First-principles data

When hexagonal BP [P6_3/mmc, No. 194] (-0.75% biaxial strain in the (0001) plane) is calculated with DFT (LDA), the electron band mass is 0.42 m0. Experimentally, unstrained BP (zincblende, F-43m) has an electron mass of 0.67 m_e (300 K). When Mn7Ru [I4/mmm] is calculated with MS-B86bl (remark: doubtful: it includes the strain energy of another functional's geometry), the ΔHf is 0.03 eV/atom. When B35 FeGe is calculated with HSEsol, the atomic volume is 14.9 Å^3/atom. Experimentally, FeGe (P213) has a volume of 12.89 Å³/atom (diffraction). When Na2ZnMnCl6 [R3] is calculated with DD-r²SCANH, the net magnetization is 0.50 μ_B/atom.